First-principles data

formula  symmetry  case  method  remark  result  experimental value
GdCd$_4$O$_{10}$B$_3$  Cm, #8  -  BLYP  -  cell volume per atom 12.9 Å3/atom  volume = 12.04 Å³/atom (293 K, diffraction)
AlCaSiN$_3$  Cc, #9  structure relaxed at the r²SCAN level  B3LYP  -  computed band gap 5.13 eV  AlCaSiN3 (orthorhombic, Cmc21): band gap = 4.91 eV
BaLa2In2S7  Pbam  -  PBE0  -  computed minimum direct band gap 2.95 eV  -
VCu$_2$RbS$_4$  Ama2, #40  structure relaxed at the r²SCAN level  DD-RSH-CAM with spin-orbit coupling  -  computed band gap 3.06 eV  band gap = 1.45 eV (optical measurement)
EuO  Fm-3m  on the r2SCAN structure  r2SCAN+U, with Eu²⁺ and U = 5 eV  -  computed band gap 0.00 eV  optical gap = 1.12 eV (fcc, 4f to 5d t2g gap)
spinel CdCr2S4  Fd-3m  -  HSE06+D3  D3 may have made this false; of the electrons alone, at long wavelengths  RI 2.71; Δn 0.000  refractive index = 3.57 (polycrystal, at 633 nm, hot-pressed)
AlSb  F-43m  -  HSEsol  -  computed band gap 1.68 eV  band gap = 1.6 eV
tetragonal Na$_3$PS$_4$  P-42$_1$c, #114  -  revPBE+D3  -  cell volume per atom 19.8 Å3/atom  volume = 21.44 Å³/atom (300 K, diffraction)